{"formula": "ordered In0.4Ga0.6P", "sg": "C2", "case": "neutral P vacancy defect (site 1 of 3), 30-atom supercell", "xc": "r2SCAN", "calculated largest energy gap near the Fermi level [eV]": 1.054, "calculated HOMO-LUMO gap [eV]": 0.000, "experimental value": "In0.4Ga0.6P (alloy, F-43m): optical gap 1.85 eV (approximate, 3.5-4 nm film made by ion implantation on GaP(111), optical absorption)"}
{"formula": "Zn13Fe2S6Se9", "sg": "P1", "case": "close pair", "xc": "PBEsol+DMFT", "largest long-lived d-shell local moment in the paramagnetic state [Bohr magnetons]": 3.836, "largest instantaneous d-shell moment m_inst [Bohr magnetons]": 3.862}
{"formula": "Ta2Rh2In", "sg": "I4/mmm", "case": "(101)-oriented surface, thickness t = 9.3 Å", "xc": "r2SCAN+SOC", "work function φ [eV]": 4.15}
{"formula": "MnAu2Al", "sg": "P4/mmm", "case": "neutral antisite Mn on the Al sublattice, 32-atom simulation cell, with respect to the elemental phases", "xc": "MACE-MPA-0 (machine-learned potential)", "remark": "not the ground state", "E_f [eV]": 0.59}
{"formula": "PtPd4InGe", "sg": "P4/mmm", "case": "Al substituting for Pt, 1 in 4", "xc": "PBEsol", "substitution energy [eV]": -0.97}
{"formula": "La8Ga2Si", "sg": "P-1", "case": "neutral La vacancy defect (next to 1 Ga, 3 La and 2 Si), 33-atom simulation cell, with respect to the elemental phases", "xc": "PBEsol", "E_f [eV]": 0.90}
{"formula": "Y2Ag2S2TeSe", "sg": "P1", "xc": "r2SCAN", "incompressibility [GPa]": 62}
{"formula": "TaPd8", "sg": "I4/mmm", "case": "(100)-oriented surface, thickness t = 12.4 Å", "xc": "v2-sregTM", "work function φ [eV]": 4.75}
{"formula": "ZrWMoN2", "sg": "Cc", "case": "(010)-oriented surface, thickness t = 10.4 Å", "xc": "PBEsol", "DOS near E_F (about ±0.2 eV) [states/eV per atom]": 0.470}
{"formula": "Ta3Nb2N5", "sg": "P-6m2", "case": "C substituting for N (next to 6 Nb), 6.67% C", "xc": "LDA", "DOS near E_F (about ±0.4 eV) [states/eV per atom]": 0.227}
{"formula": "U2Co2Sn", "sg": "P4/mbm", "xc": "MS0", "remark": "doubtful", "volume per atom [Å³/atom]": 17.5}
{"formula": "Mo3Ru2Ni", "sg": "P-6m2", "case": "(11-20)-oriented surface, thickness t = 5.4 Å", "xc": "HSE06", "calculated band-gap energy [eV]": 0.00}
{"formula": "VOF3", "case": "neutral O vacancy in a sheet, 40-atom cell", "xc": "HSE06", "remark": "doubtful", "IP [eV]": 8.11}
{"formula": "VW5Mo6", "sg": "Immm", "case": "(001) surface, 6.6 Å film", "xc": "PBEsol", "γ_surf [J m-2]": 3.43}
{"formula": "VPt3", "sg": "P63/mmc", "case": "(0001) surface, 6.7 Å film", "xc": "MEAM (force field)", "γ_surf [J m-2]": 2.00}
{"formula": "orthorhombic nickel monogermanide", "case": "(001)-oriented surface, thickness t = 11.5 Å", "xc": "PBEsol", "work function φ [eV]": 4.47}
{"formula": "vanadium(IV) oxide", "sg": "Cmcm", "case": "(110)-oriented surface, thickness t = 14.0 Å", "xc": "HSE06", "largest local magnetic moment (spin contribution) [Bohr magnetons]": 1.607}
{"formula": "ScSe2", "sg": "C2/m", "case": "(001) surface, 15.7 Å film", "xc": "PBEsol", "calculated band-gap energy [eV]": 0.60}
{"formula": "Mg4Pt5Cu", "sg": "P4/mmm", "case": "neutral interstitial B, 40-atom supercell", "xc": "SOGGA", "DOS near E_F (about ±0.4 eV) [states/eV per atom]": 0.235}
{"formula": "molybdenum hemicarbide", "sg": "Pnnm", "case": "(110)-oriented surface, thickness t = 10.4 Å", "xc": "LDA", "work function φ [eV]": 4.20, "experimental value": "Mo2C (phase not stated): work function 4.74 eV"}
{"formula": "FePt2Zn", "sg": "P4/mmm", "case": "Au substituting for Fe, 1 in 8", "xc": "r2SCAN", "substitution energy [eV]": 1.02}
{"formula": "Zn3Ga2Ge3N8", "sg": "P-4", "xc": "HSE06", "calculated largest energy gap near the Fermi level [eV]": 2.751, "calculated HOMO-LUMO gap [eV]": 2.751}
{"formula": "L10 NiFe", "sg": "P4/mmm", "xc": "r2SCAN+rVV10", "DOS near E_F (about ±0.4 eV) [states/eV per atom]": 0.614, "DOS spin polarization near E_F [%]": -58.00, "largest local magnetic moment (spin contribution) [Bohr magnetons]": 2.962, "experimental value": "NiFe (alloy, Fm-3m): ordered moment 2.6 μB (for Fe, neutron diffuse scattering)"}
{"formula": "Hf2C", "sg": "Fd-3m", "case": "(001)-oriented surface, thickness t = 13.8 Å", "xc": "r2SCAN+SOC", "work function φ [eV]": 3.67}
{"formula": "Zr5Pt3", "sg": "P6_3/mcm", "case": "Nb substituting for Zr (8-fold site), substituted fraction x = 1/20", "xc": "r2SCAN+rVV10+SOC", "DOS near E_F (about ±0.4 eV) [states/eV per atom]": 0.871}
{"formula": "Sr4GaBi", "sg": "C2/c", "case": "(010) surface, 14.7 Å film", "xc": "r2SCAN", "mean nearest-neighbour (NN) spacing [Å]": 3.304, "slab thickness between the outermost nuclei [Å]": 12.40, "shortest interatomic distance [Å]": 3.251}
{"formula": "BaCu2P4", "sg": "Fddd", "case": "(010)-oriented surface, thickness t = 5.0 Å", "xc": "HSE12s", "calculated minimum direct band gap [eV]": 0.578}
{"formula": "Pb5CdS6", "sg": "P-3m1", "case": "(10-10)-oriented surface, thickness t = 7.1 Å", "xc": "MS-PBEl", "E_vac − E_CBM [eV]": 3.88}
{"formula": "VTe2H", "sg": "R3m", "case": "free-standing 2D crystal, 3L", "xc": "r2SCAN+D3(BJ)", "E_vac − E_CBM [eV]": 4.14}
{"formula": "BaCuN", "sg": "P4_2/mmc", "case": "neutral Ba vacancy defect, 24-atom simulation cell, with respect to the elemental phases", "xc": "N12", "E_f [eV]": 3.37}
{"formula": "Sr2Ir3AuGa4", "sg": "C222", "case": "Al substituting for Ga (site 1 of 3), substituted fraction x = 1/12", "xc": "PET-OMAD-S (machine-learned potential)", "substitution energy [eV]": -0.34}
{"formula": "U2AsN2", "sg": "P-3m1", "case": "(11-20)-oriented surface, thickness t = 7.6 Å", "xc": "TM", "net magnetization [μ_B/atom]": 0.60}